First-principles data

Sn2SSe3 (#7), 2D form, 1L
functional: r2SCAN
remark: doubtful
E_vac − E_CBM: 5.13 eV

Li2TaNbO6 (R-3), (11-20) surface, 7.7 Å film
functional: PBE0@PBE
E_vac − E_CBM: 3.09 eV

Ga2TeSe (#156), 2D form, 1L
functional: HSE06@PBE
remark: doubtful
E_vac − E_CBM: 3.87 eV

SrBi2O6 (P-31m), (11-20) surface, 11.1 Å film
functional: vdW-DF-cx
E_vac − E_CBM: 6.09 eV

tetragonal lead(II) oxide, 2D form, 2 ML
functional: LDA
E_vac − E_CBM: 2.60 eV

beta-indium monoselenide, 2D form, 2 ML
functional: PBE+D4
E_vac − E_CBM: 4.72 eV
experiment: InSe (layered, R3m): electron affinity 4.45 eV (few layers)

HgCdSTe (#160), (11-20)-oriented surface, 4.4 Å slab
functional: PBEsol
E_vac − E_CBM: 3.55 eV

BiSbSeTe2 (#8), (010)-oriented surface, 8.5 Å slab
functional: PBE
E_vac − E_CBM: 4.08 eV

ZrTiO4 (zirconium titanate) (#12), (001)-oriented surface, 14.4 Å slab
functional: LDA
E_vac − E_CBM: 3.74 eV

GeSiO4 (#31), (100)-oriented surface, 7.0 Å slab
functional: revPBE+D3(BJ)
E_vac − E_CBM: 5.85 eV

Ca2OsH6 (#225), (111)-oriented surface, 4.1 Å slab
functional: PBE
E_vac − E_CBM: 1.17 eV

β-gallium selenide, 2D form, 1L
functional: r2SCAN
E_vac − E_CBM: 3.60 eV
experiment: GaSe (phase not stated): electron affinity 3.35 eV

Bi2O2Te (bismuth oxytelluride) (#139), (101)-oriented surface, 7.7 Å slab
functional: PBE
E_vac − E_CBM: 3.25 eV

HfZrO4 (I41/a), (110) surface, 5.4 Å film
functional: RPBE
E_vac − E_CBM: 2.06 eV

OI-hafnium oxide, (001)-oriented surface, 10.1 Å slab
functional: PBEsol
E_vac − E_CBM: 3.88 eV
experiment: HfO2 (phase not stated): electron affinity 2.7 eV

ScCdInO4 (R3m), (11-20) surface, 3.5 Å film
functional: LDA
E_vac − E_CBM: 4.65 eV

TiO2-II (Pbcn), (001) surface, 7.3 Å film
functional: PBEsol
E_vac − E_CBM: 4.52 eV
experiment: TiO2 (rutile, P42/mnm): electron affinity 4 eV (single crystal, vacuum-reduced n-type, derived using Au work function 4.9 eV, Au Schottky barrier height)

LaAgOS (lanthanum silver oxysulfide) (#129), (100)-oriented surface, 8.2 Å slab
functional: PBE+D3(BJ)
E_vac − E_CBM: 2.71 eV

RbAuO2 (Cmcm), (100) surface, 4.7 Å film
functional: HSE06@PBE
E_vac − E_CBM: 0.98 eV

YNbO4 (P2/c), (001) surface, 10.5 Å film
functional: PBE0@PBE
E_vac − E_CBM: 2.53 eV

Al4P3As (#160), (11-20)-oriented surface, 5.9 Å slab
functional: PBE+D3
E_vac − E_CBM: 5.28 eV

fluorite cadmium fluoride, (110)-oriented surface, 5.8 Å slab
functional: PBEsol
E_vac − E_CBM: 4.63 eV
experiment: CdF2 (fluorite, Fm-3m): electron affinity 4 eV (single crystal, photoemission yield)

cubic double perovskite BYNO, (110)-oriented surface, 12.0 Å slab
functional: PBE
E_vac − E_CBM: 2.71 eV

Sr3As4 (Fdd2), (010) surface, 13.3 Å film
functional: r2SCAN
E_vac − E_CBM: 2.61 eV

AlNbO4 (aluminum niobate) (#65), (010)-oriented surface, 9.7 Å slab
functional: HSE06@PBE
E_vac − E_CBM: 4.75 eV

Mg2SSe (#166), (11-20)-oriented surface, 3.8 Å slab
functional: r2SCAN
E_vac − E_CBM: 3.16 eV

HfSn2S5Se (#8), 2D form, 2 ML
functional: vdW-DF-cx
remark: doubtful
E_vac − E_CBM: 5.74 eV

monoclinic ZrO2 (P21/c), (001) surface, 10.4 Å film
functional: PBEsol
E_vac − E_CBM: 3.53 eV
experiment: ZrO2 (phase not stated): electron affinity 2.5 eV

rhombohedral lanthanum oxyfluoride (#166), (0001)-oriented surface, 6.7 Å slab
functional: PBEsol
E_vac − E_CBM: 1.41 eV

wurtzite aluminum arsenide (#186), (10-10)-oriented surface, 13.9 Å slab
functional: PBE
E_vac − E_CBM: 3.83 eV
experiment: AlAs (F-43m): electron affinity 3.5 eV (approximate value)

YPaO4 (#141), (110)-oriented surface, 3.8 Å slab
functional: PBEsol
E_vac − E_CBM: 2.34 eV

rock-salt lead telluride (#225), (110)-oriented surface, 18.2 Å slab
functional: LDA
E_vac − E_CBM: 4.33 eV
experiment: PbTe (Fm-3m): electron affinity 4.7 eV